Simulation summary

Al1 Ge1 Hf2 Si1 [Cm] by r2SCAN → cell volume per atom 17.1 Å^3/atom
tetragonal SnP by PBEsol → cell volume per atom 21.7 Å^3/atom
O1 Sc2 Si2 Sr2 [I4/mmm] by SevenNet-l3i5 (machine-learned potential) → cell volume per atom 22.4 Å^3/atom
Ge1 Na2 O6 Te1 [R-3] by HSE06 → cell volume per atom 10.4 Å^3/atom [experimental value: Ge1 Na2 O6 Te1 (P-31c): volume = 11.96 Å³/atom (diffraction)]
S4 Te2 Zr3 [P3m1] by r²SCAN+D3(BJ) → cell volume per atom 25.3 Å^3/atom
Ag2HgGeTe4 [I-4], -0.75% biaxial strain in the (001) plane by PBEsol → cell volume per atom 31.2 Å^3/atom
Co1 Ge2 Ir1 Lu1 [I-4m2], (001) plane strained biaxially by +0.75% by r2SCAN → cell volume per atom 16.3 Å^3/atom
O6 Sc2 Sn1 Zn1 [R3] by PBEsol → cell volume per atom 11.5 Å^3/atom
Br2 Cl1 K3 [P-3m1] by rSCAN → cell volume per atom 34.2 Å^3/atom
Cu1 Sn1 [P6/mmm] by HSE03 → cell volume per atom 19.6 Å^3/atom [experimental value: Cu1 Sn1 (P63/mmc): volume = 19.33 Å³/atom (diffraction)]
As1 Cd2 P3 Sn2 [C2] by PBEsol → cell volume per atom 25.7 Å^3/atom
Br1 Na1 O6 Pd1 [P312] by PBEsol → cell volume per atom 12.4 Å^3/atom
Cd1 Cl3 Rb1 [P63/mmc], (10-10) plane strained biaxially by -0.75% by PET-OMat-S (machine-learned potential) → cell volume per atom 30.7 Å^3/atom [experimental value: unstrained Cd1 Cl3 Rb1 (Pnma): volume = 26.90 Å³/atom (diffraction)]
BaSnN2 [I-42d] by PBEsol → cell volume per atom 18.2 Å^3/atom
Re1 Rh2 [Cmcm] by PBEsol → cell volume per atom 13.7 Å^3/atom
Al1 Au1 Cd2 Se4 [I-42m] by r2SCAN → cell volume per atom 26.5 Å^3/atom